We ran MACE-MPA-0 (machine-learned potential) on Sr2SnIrO6 (C2/m) and found that its formation energy per atom is -2.02 eV/atom.

When ordered Ag2CdSn0.5Ge0.5S4 (Pm) (at 3 GPa) is calculated with PBEsol, the volume per atom is 22.0 A^3/atom.

When CrNi3Al2 (Cmmm) (spins 120° spiral) is calculated with PBEsol (remark: doubtful), the E − E(FM start) is 98.70 meV per Cr atom.

We ran r2SCAN+D3(BJ) on C6H2B2Cl2Se4 (P-1) (-2% biaxial strain in the (001) plane) and found that its CBM effective mass is 1.12 mₑ.

Experimentally, Ba2Si3O8 (P21) has a volume of 15.67 Å³/atom (diffraction). When dibarium trisilicate (P21) is calculated with PBEsol+D3(BJ), the volume per atom is 15.0 A^3/atom.

When Sr2GaNbO6 (I4/m) is calculated with mBJ (remark: doubtful), the CBM effective mass is 1.83 mₑ.

When InB3N4 (Imm2) is calculated with r2SCAN+D3(BJ), the volume per atom is 11.4 A^3/atom.

We ran r2SCAN+SOC on ordered ZrIrSi0.75Ge0.25 (Pm) (-4.5% uniaxial strain along [100]) and found that its calculated band gap Eg is 0.00 eV.

When SnPtS2Te2 (P2/m) is calculated with HSE06, the calculated band gap Eg is 0.67 eV.

When ordered W0.75Mo0.25Ge0.5Si1.5 (Pm) (+1% uniaxial strain along [010]) is calculated with PBEsol, the volume per atom is 13.9 A^3/atom.

When Re3Se2Te4 (P-6m2) is calculated with optB86b-vdW (remark: doubtful: it includes the strain energy of another functional's geometry), the formation energy per atom is 0.15 eV/atom.

We ran PBEsol on HfZr6In (Amm2) (+1.6% uniaxial strain along [001], other dimensions held) and found that its DOS near EF (about ±0.4 eV) is 1.241 states/eV per atom, its strain energy Es is 2.919 meV per atom and its uniaxial stress (+ tensile, − compressive) is 2.482 GPa.

When Ti6MnCo (I4/mmm) (at 6 GPa) is calculated with SevenNet-0 (machine-learned potential), the volume per atom is 14.8 A^3/atom.

Experimentally, Ge (Fd-3m) has a bulk modulus of 77.2 GPa. We ran PET-OMat-S (machine-learned potential) on germanium and found that its bulk elastic modulus is 56 GPa.

When Ca3Mg2Li2P4 (P-3m1) is calculated with PBEsol, the harmonic mean of the directional hole effective masses is 0.296 mₑ, the VRH shear modulus G is 43.72 GPa, the Hill-averaged Young's modulus is 104.2 GPa, the single-crystal elastic constant C11 is 124.3 GPa and the single-crystal elastic constant C12 is 34.02 GPa.

When BaCoO2H (P4/mmm) is calculated with LDA, the net magnetization is 0.36 μB/atom.